Simulation summary

calcium copper oxychloride (Ca2CuO2Cl2) in I4/mmm by DFT-PBEsol -> mean atomic volume 16 A^3/atom; vs expt.: volume = 15.99 Å³/atom (diffraction)
hexagonal Ni2In, at 8 GPa by DFT-r2SCAN -> mean atomic volume 13 A^3/atom; vs expt.: Ni2In (P63/mmc) at ambient pressure: volume = 12.97 Å³/atom (diffraction)
R8 germanium by PET-OMat-S (machine-learned potential) -> mean atomic volume 22 A^3/atom; vs expt.: Ge (Fd-3m): volume = 22.63 Å³/atom (298 K, diffraction)
Al3B2P3Sb2 in R3m, at 4 GPa by DFT-PBE -> mean atomic volume 19 A^3/atom
Cs2SnBrI5 in I4mm, (001)-plane biaxial strain: -1.2% by DFT-PBEsol -> mean atomic volume 41 A^3/atom
Pd3As in I-4, (001)-plane biaxial strain: +2% by DFT-r2SCAN -> mean atomic volume 16 A^3/atom
La2GeBr2 in R-3m by r²SCAN+rVV10 -> mean atomic volume 33 A^3/atom
face-centered cubic copper by DFT-PBEsol -> mean atomic volume 11 A^3/atom; vs expt.: volume = 11.60 Å³/atom (diffraction)
KNaZn2F6 in Fm-3m, at 6 GPa by PET-OMAD-S (machine-learned potential) -> mean atomic volume 12 A^3/atom
Ba2VO4 in P21/c by PBE+U -> mean atomic volume 18 A^3/atom
cubic perovskite NdNiO3, at 3 GPa by DFT-PBEsol -> mean atomic volume 10 A^3/atom; vs expt.: NdNiO3 (Pnma) at ambient pressure: volume = 11.03 Å³/atom (diffraction)
wurtzite aluminum nitride by r²SCAN+D3(BJ) -> mean atomic volume 10 A^3/atom; vs expt.: volume = 10.43 Å³/atom (diffraction)
CaCdGe in P-62m by DFT-PBEsol -> mean atomic volume 22 A^3/atom
Mn2AlBi3 in P-6m2, at 9 GPa by MACE-MPA-0 (machine-learned potential) -> mean atomic volume 20 A^3/atom
rock-salt GeSe in Fm-3m by BLYP -> mean atomic volume 25 A^3/atom; vs expt.: GeSe (Pnma): volume = 22.91 Å³/atom (diffraction)
fcc titanium by EAM (force field) -> mean atomic volume 18 A^3/atom; vs expt.: Ti (P63/mmc): volume = 17.66 Å³/atom (diffraction)
magnesium oxide (MgO) in F-43m by PET-OMat-S (machine-learned potential) -> mean atomic volume 12 A^3/atom; vs expt.: MgO (Fm-3m): volume = 9.34 Å³/atom (diffraction)
rock-salt HfN in Fm-3m by PET-OMat-S (machine-learned potential) -> mean atomic volume 12 A^3/atom; vs expt.: volume = 11.53 Å³/atom (diffraction)
TaVWN3 in Amm2, under uniaxial strain of -1.2% in the [001] direction by DFT-PBEsol -> mean atomic volume 10 A^3/atom
HfZr in P-6m2 by DFT-PBEsol -> mean atomic volume 22 A^3/atom
hafnium trichloride (HfCl3) in P63/mcm, at 1.5 GPa by PBE+D3(BJ) -> mean atomic volume 24 A^3/atom
PbZn2N2 in P-3m1 by DFT-r2SCAN -> mean atomic volume 14 A^3/atom
κ-Hf9W4Fe by DFT-PBE -> mean atomic volume 20 A^3/atom
strontium titanate (SrTiO3) in P4mm by DFT (LDA) -> mean atomic volume 12 A^3/atom; vs expt.: SrTiO3 (Pm-3m): volume = 11.91 Å³/atom (diffraction)